Computed values

## Al2GeSiO7 (Cm)
PET-OMat-S (machine-learned potential) results
V/N: 10.8 A^3/atom

## rhombohedral ordered In0.2Ga0.8P0.6As0.4 (R3m), under uniaxial strain of +3% in the [0001] direction
PET-OMAD-S (machine-learned potential) results
V/N: 22.5 A^3/atom

## orthorhombic Cs2MnS2 (Ibam), under uniaxial strain of +0.75% in the [001] direction
DFT (PBEsol) results
V/N: 31.8 A^3/atom
measured: unstrained Cs2MnS2 (Ibam): volume 33.54 Å³/atom (diffraction)

## orthorhombic Ga4Na9 (Cmcm), pressurized to 1 GPa
DFT (r2SCAN) results
V/N: 24.5 A^3/atom

## tetragonal ordered LiFeP0.5As0.5 (P4mm), +3% (110) biaxial strain
DFT (PBEsol) results
V/N: 14.4 A^3/atom

## trigonal ordered Mg0.5Zn0.5O (P3m1), P3m1 atomic arrangement with 33% mixed pairs
rigid-ion Morse (force field) results
V/N: 11.9 A^3/atom

## trigonal Pb3S2Se (P-3m1), -3% (0001) biaxial strain
WC results
V/N: 26.3 A^3/atom

## orthorhombic AgAuCu2 (Pmm2), -1% (001) biaxial strain
DFT (PBE) results
V/N: 15.1 A^3/atom

## β-Ge3N4 (P63/m), +2% biaxial strain in the (0001) plane
DFT (PBEsol) results
V/N: 12.8 A^3/atom

## Al5P3As2 (R3m)
DFT (PBEsol) results
V/N: 21.4 A^3/atom

## orthorhombic CoFe (Cmmm), pressurized to 6 GPa
PET-OMat-S (machine-learned potential) results
V/N: 11.0 A^3/atom
measured: CoFe (Pm-3m) at ambient pressure: volume 11.66 Å³/atom (diffraction)

## rhombohedral FeIr3Sn4 (R3)
PET-OMat-S (machine-learned potential) results
remark: not the ground state
V/N: 17.5 A^3/atom

## tetragonal zinc tin antimonide (ZnSnSb2) (I-42d), under uniaxial strain of +1.6% in the [001] direction
DFT (r2SCAN) results
V/N: 31.7 A^3/atom

## rhombohedral CdPbTe2 (R-3m)
DFT (PBEsol) results
V/N: 30.1 A^3/atom

## rhombohedral AlBi2O6Sc (R3)
DFT (r2SCAN) results
V/N: 13.1 A^3/atom

## hexagonal BHf6Sn2 (P-62m)
DFT (PBE) results
V/N: 20.1 A^3/atom